{"formula": "CdZn2S2Te", "sg": "P3m1", "xc": "PET-OMAD-S (machine-learned potential)", "enthalpy of formation [eV per atom]": -0.57}
{"formula": "WMoN2", "sg": "P-6m2", "xc": "PET-OMAD-S (machine-learned potential)", "enthalpy of formation [eV per atom]": -0.51}
{"formula": "B11 ZrAg", "sg": "P4/nmm", "xc": "SevenNet-0 (machine-learned potential)", "enthalpy of formation [eV per atom]": -0.11}
{"formula": "A15 Mo3Ge", "sg": "Pm-3n", "xc": "DFT (r2SCAN)", "enthalpy of formation [eV per atom]": -0.15, "lab value": "formation enthalpy = -21 kJ/mol"}
{"formula": "Ga4P3As", "sg": "P-4m2", "xc": "PET-MAD-S 1.6 (machine-learned potential)", "enthalpy of formation [eV per atom]": -0.50}
{"formula": "Be2AlRh3", "sg": "P-3m1", "xc": "PET-OMAD-S (machine-learned potential)", "enthalpy of formation [eV per atom]": -0.78}
{"formula": "In3AlN4", "sg": "R-3m", "xc": "PET-OMat-S (machine-learned potential)", "enthalpy of formation [eV per atom]": -0.02}
{"formula": "AgCuIn", "sg": "F-43m", "xc": "PET-OMat-S (machine-learned potential)", "enthalpy of formation [eV per atom]": 0.09}
{"formula": "NaLi3Br4", "sg": "Pm-3m", "xc": "PBE+D3(BJ)", "enthalpy of formation [eV per atom]": -1.86}
{"formula": "LaZn5", "sg": "P6/mmm", "xc": "PET-MAD-S 1.6 (machine-learned potential)", "enthalpy of formation [eV per atom]": -0.37, "lab value": "formation enthalpy = -188.4 kJ/mol (powder, 298 K, solution calorimetry in liquid tin)"}
{"formula": "LiTlGe", "sg": "F-43m", "xc": "DFT-LDA", "enthalpy of formation [eV per atom]": -0.14}
{"formula": "NiCu2Hg", "sg": "P4/mmm", "xc": "DFT (PBEsol)", "enthalpy of formation [eV per atom]": 0.08}
{"formula": "Ti3W3Al2", "sg": "R32", "xc": "DFT (PBEsol)", "enthalpy of formation [eV per atom]": -0.16}
{"formula": "IrCu2", "sg": "I4/mmm", "xc": "DFT (PBEsol)", "enthalpy of formation [eV per atom]": 0.15}
{"formula": "HfTaNbC3", "sg": "I4mm", "xc": "MS2", "remark": "doubtful: it includes the strain energy of another functional's geometry", "enthalpy of formation [eV per atom]": -0.72}
{"formula": "NiWMoAl", "sg": "F-43m", "xc": "DFT (PBE)", "remark": "doubtful: it includes the strain energy of another functional's geometry", "enthalpy of formation [eV per atom]": 0.07}